Computed values

Q: What does DFT (PBE) give for the (10-10) surface of wurtzite InN (space group P63mc) (6.1 Å film) (remark: doubtful: it includes the strain energy of another functional's geometry)?
A: The specific surface energy is 1.2 J/m2.

Task: estimate the DFT (PBE) result for the (110) surface of ZrCoBi (space group F-43m) (6.6 Å film).
Answer: work function Φ 4.0 eV

Q: What does SevenNet-l3i5 (machine-learned potential) give for NbTaSc2O8 (space group P2, No. 3)?
A: The volume is 12 Å^3/atom.

When bulk Ti2O3 (corundum, R-3c) is measured, the band gap is 0.1 eV (earlier experiment).
Q: What does DFT (r2SCAN) give for the (0001) surface plane of corundum-type Ti2O3 (t_film = 7.0 Å) (remark: doubtful: so small a gap may close between the k-points)?
A: The calculated band gap Eg is 0.0 eV.

Measurements on GeO2 (P3221) find a volume of 13.53 Å³/atom (diffraction).
Q: What does SevenNet-l3i5 (machine-learned potential) give for alpha-quartz GeO2 (space group P3221)?
A: The volume is 14 Å^3/atom.

Q: What does DFT (r2SCAN) give for NbTaAs2O10 (space group Pmc2_1, No. 26) (remark: doubtful: it includes the strain energy of another functional's geometry)?
A: The mixing energy relative to TaAsO5 and NbAsO5 in the Pnma structure is -0.091 meV atom⁻¹.

Q: What does DFT (r2SCAN) give for a neutral Cu monovacancy (V_Cu) in Cu2Na2TeO6 (space group C2/m, No. 12) (simulation box of 33 atoms)?
A: The total spin moment ms of the cell is 1 μB and the maximum spin magnetic moment on a single atom is 0.667 μB.

Task: estimate the DFT (r2SCAN) result for a neutral Pd-on-Cu antisite defect (Pd_Cu) in B2 CuPd (space group Pm-3m, No. 221) (simulation box of 32 atoms) (remark: doubtful).
Answer: density of states within about 0.4 eV of the Fermi energy 0.634 states/eV per atom

In experiments on HfB2 (P6/mmm), the formation enthalpy is -336.1 kJ/mol.
Q: What does DFT (r2SCAN) give for AlB2-type HfB2 (space group P6/mmm)?
A: The ΔHf is -1.1 eV/atom.

Q: What does DFT (PBE) give for the (100) surface plane of BiSrO2I (space group Cmcm, No. 63) (t_film = 5.9 Å)?
A: The calculated minimum vertical band gap is 2.508 eV.

Q: What does DFT (PBE) give for CuAu-ordered GaInP2 (space group P-4m2, No. 115)?
A: The volume is 24 Å^3/atom.

Task: estimate the DFT (PBEsol) result for the (10-11) surface of hexagonal La2O3 (space group P-3m1) (11.8 Å film).
Answer: ionization potential (IP) 2.2 eV

Task: estimate the DFT (PBE) result for GaAlCo2Ag2O6 (space group Pmm2, No. 25) (remark: not the ground state).
Answer: calculated band gap Eg 0.0 eV

Q: What does DFT (PBEsol) give for the (001) surface plane of tetragonal γ-AlLiO2 (t_film = 4.7 Å)?
A: The specific surface energy is 1.7 J/m2.

Task: estimate the HSE06@PBE result for a 2D form of SnF4 (space group I4/mmm, No. 139) (number of layers: 3).
Answer: ionization potential (IP) 12.6 eV

Q: What does revPBE give for Al2ScYO6 (space group R32, No. 155)?
A: The directional harmonic mean hole mass ⟨1/mh*⟩⁻¹ is 0.956 mₑ.

Task: estimate the HSE06@PBE result for the (10-10) surface plane of 2H-SiGe (16.9 Å film with H-terminated surfaces).
Answer: ionization potential (IP) 4.6 eV

Q: What does DFT (PBEsol) give for Cu3MgCd2P4 (space group P-42m)?
A: The density of states within about 0.4 eV of the Fermi energy is 0.457 states/eV per atom.

Q: What does PBE+D3 give for Ge2CO2 (space group I-4m2)?
A: The volume is 12 Å^3/atom.

Q: What does DFT (PBE) give for Au substituting for Co in Co2Ag (space group P-3m1) (25% Au)?
A: The lattice parameter along the a axis is 2.749 angstrom, the cell length c is 6.704 angstrom, the mean dopant–neighbour distance over the 12 closest atoms is 2.811 angstrom and the change in average atomic volume is 9.630 %.

Task: estimate the DFT (PBEsol) result for Nb3Ta3P2N4 (space group P1, No. 1).
Answer: average distance from N to its 6 nearest neighbors 2.314 angstrom

Q: What does DFT (PBE) give for the (100) surface of LaAgOS (space group P4/nmm) (16.4 Å film)?
A: The specific surface energy is 0.8 J/m2.

Task: estimate the WC result for Mn replacing Mo (Mn_Mo) in AlMoB (space group C2/c, No. 15) (1/10 substitution).
Answer: density of states within about 0.4 eV of the Fermi energy 0.290 states/eV per atom, spin polarisation in the vicinity of the Fermi level 16.74 % and maximum spin magnetic moment on a single atom 1.443 μB

Task: estimate the r2SCAN+rVV10 result for Al9MoNbTaTi4 (space group Pmmm, No. 47).
Answer: density of states within about 0.4 eV of the Fermi energy 0.555 states/eV per atom